First-principles data

[HSE06] K₃NbS₄ (I4̄3m, No. 217): calculated Eg^dir = 3.12 eV
[r2SCAN] La₂Si₆O₁₅ (R3̄c, No. 167): atomic volume = 13.6 Å^3/atom
[r2SCAN] K₂LiGaF₆ (Fm3̄m, No. 225): formation energy from the elements = -3.12 eV per atom
[r2SCAN] BaCuSi₂P₃ (P2₁/m, No. 11): direction-averaged phonon thermal conductivity of the isotopically pure crystal at room temperature from the Boltzmann transport equation with r2SCAN = 1.74 W/m·K, four-phonon contribution to the total scattering rate of heat-carrying phonons at room temperature (BTE, r2SCAN) = 16 %
[HSE06] RbAuO (I4/mmm, No. 139): calculated Eg^dir = 2.75 eV, theoretical density = 6.68 g/cm³, energy relative to competing phases = -86 meV atom⁻¹
[HSE06] jeppeite (K₂Ti₆O₁₃) (C2/m, No. 12): formation energy from the elements = -3.07 eV per atom
[PBEsol] TiCo₂P₆ (P2₁/c, No. 14): net magnetic moment μ = 0.00 μ_B/atom
[r2SCAN] InGa2BO6 (Pnma): CBM effective mass = 0.32 mₑ
[r2SCAN] InCr₃Se₆ (R3̄, No. 148): formation energy from the elements = -0.77 eV per atom
[r2SCAN] Rh2BeH2 (I4/mmm): formation energy from the elements = -0.21 eV per atom
[PBEsol, harmonic] NaAgBi₂S₄ (C2/m, No. 12), element: Ag: 1D u_rms (Ag, 298 K, PBEsol) = 0.159 Å
[r2SCAN] HgNb₂O₆ (C2/m, No. 12): ω_max(Γ) without LO-TO splitting = 869 cm-1, differential Raman cross-section per unit volume of the most intense peak between 120 and 400 cm⁻¹ = 488.5 10⁻⁹ per cm and steradian, total Raman scattering efficiency in the 120–400 cm⁻¹ range (excluding LO modes) = 1768.9 10⁻⁹ per cm and steradian, integrated intensity of the strongest Raman peak between 120 and 400 cm⁻¹ relative to the total above 50 cm⁻¹ (LO modes excluded) = 13 %
[r2SCAN] GeOsS (Pmn2₁, No. 31) (remark: without LO-TO splitting): top zone-centre optical mode = 446 cm-1
[an optimally tuned hybrid (PBE-based, with a spin-orbit correction)] CdSb2O6 (P-31m): calculated difference between the minimum direct gap and the fundamental gap with the optimally tuned hybrid functional = 0.36 eV
[r2SCAN] Ca3Co(CN)3 (R-3c): net magnetic moment μ = 0.00 μ_B/atom
[PBEsol] VGa3 (I4/mmm): 300 K nanowire resistivity for a square cross section 8 nm on a side = 56.8 uOhm cm
[HSE06] LiSbSe2 (Cm): calculated electronic band gap = 0.29 eV
[r2SCAN, from the optical spectrum] Sr₂MgAl₃ (R3̄m, No. 166): ωp,intra = 5.21 eV
[HSE06] NaAsTe₂ (R3̄m, No. 166): calculated electronic band gap = 1.24 eV
[r2SCAN] Rb₃SiF₇ (P4/mbm, No. 127): atomic volume = 16.4 Å^3/atom; vs expt.: volume 16.77 Å³/atom (diffraction)
[r2SCAN+D4] AlPBr₅Cl₃ (R3, No. 146): theoretical density = 2.74 g/cm³, energy relative to competing phases = 33 meV atom⁻¹
[r2SCAN, from the optical spectrum] SrPd (Cmcm, No. 63): ωp,intra = 2.14 eV
[r2SCAN] CaGa2SiO6 (C2): atomic volume = 11.2 Å^3/atom
[r2SCAN+D4] AlCl₃O₃ (P6₃/m, No. 176): Vzz(Cl) = 63.74 10²¹ V/m², EFG asymmetry parameter η at Cl = 0.01, ³⁵Cl nuclear quadrupole resonance frequency = 62.96 MHz, ³⁵Cl quadrupolar coupling constant CQ = 125.92 MHz